How well do first-principles methods describe NaCl-type TbAs?

Formation energy
- calculated, PBE: -1.547 eV/atom
- calculated, r2SCAN+rVV10: -1.845 eV/atom
- calculated, r²SCAN: -1.832 eV/atom
- lab: -75 kcal/mol, or -1.63 eV/atom (formation enthalpy, NaCl structure)

Lattice constant a
- calculated, PBEsol: 5.759 Å
- lab: 5.824 Å
- lab: 5.82 Å (powder)
- lab: 5.827 Å (NaCl type)
- lab: 5.82 Å (NaCl structure)

Volume
- calculated, PBEsol: 23.88 Å³/atom
- calculated, r2SCAN+rVV10: 24.54 Å³/atom
- calculated, MACE-MPA-0 (machine-learned potential): 25.12 Å³/atom
- calculated, PBE: 24.98 Å³/atom
- calculated, SevenNet-0 (machine-learned potential): 25.11 Å³/atom
- calculated, r²SCAN: 24.81 Å³/atom
- lab: 24.69 Å³/atom (diffraction)
- lab: 24.73 Å³/atom (diffraction)